| compound | space group | system | method | remark | work function Φ [eV] | measured |
|---|---|---|---|---|---|---|
| Ba2InBi | Amm2 | (0 1 0)-oriented surface, 8.0-Å-thick slab | DFT (PBE) | - | 2.92 | - |
| Ag3Cd | P63/mmc | (0001) surface, 9.5 Å film | DFT (PBEsol) | - | 4.61 | - |
| anti-CdI2-type Ti2O | - | (10-10)-oriented surface, 7.7-Å-thick slab | DFT (LDA) | - | 3.38 | - |
| graphite (C) | P63/mmc | 2D slab, layer count 2 | DFT (LDA) | doubtful | 4.67 | C (graphene, P63/mmc): work function 4.6 eV (monolayer) |
| NaHfGa8 | C2/m | (0 1 0)-oriented surface, 4.5-Å-thick slab | DFT (PBEsol) | - | 3.95 | - |
| AlIr | R-3m | (11-20)-oriented surface, 5.6-Å-thick slab | DFT (PBE) | - | 4.58 | - |
| CaSb2 | P21/m | (0 1 0)-oriented surface, 4.3-Å-thick slab | WC | doubtful | 3.84 | - |
| Zr2AlC MAX phase | - | (11-20)-oriented surface, 6.5-Å-thick slab | DFT (PBEsol) | - | 3.00 | - |